Calculated properties

monoclinic PdAuSn$_6$Bi$_2$ (#3); DFT-PBEsol; calculated band-gap energy: 0.00 eV
SrAl2SnO6 (R32); DFT-PBE (remark: doubtful: it includes the strain energy of another functional's geometry); E$_{form}$: -2.37 eV per atom
trigonal Ga$_2$Al$_2$N$_3$P (#156); PET-OMat-S (machine-learned potential); bulk modulus K: 137 GPa
trigonal NbMoN$_2$ (#164), 5 GPa; DFT-r2SCAN; relative volume change: -1.415 %
tetragonal hafnia (#137), +1% biaxial strain parallel to (110); DFT-PBEsol; cell volume per atom: 11.0 A^3/atom [experiment: unstrained HfO2 (P21/c): volume = 11.53 Å³/atom (diffraction)]
monoclinic Al$_4$As$_3$Sb (#8), lattice fixed to that of Ga$_4$As$_3$Sb; DFT-PBEsol; mean distance to the closest neighbouring atom: 2.476 angstrom; mean distance between the aluminum site and the 4 closest atoms: 2.503 angstrom
hexagonal W$_2$MoN$_3$ (#187), +1% biaxial strain parallel to (0001); DFT-PBEsol; cell volume per atom: 10.2 A^3/atom
monoclinic Sn$_3$Ge$_4$Si$_3$ (#8), -3% biaxial (001) strain at constant perpendicular cell length; GFN1-xTB (tight binding); energy difference ΔE with respect to the unstrained lattice: 23.80 meV/atom; average in-plane normal stress (+ tensile, − compressive): -5.118 GPa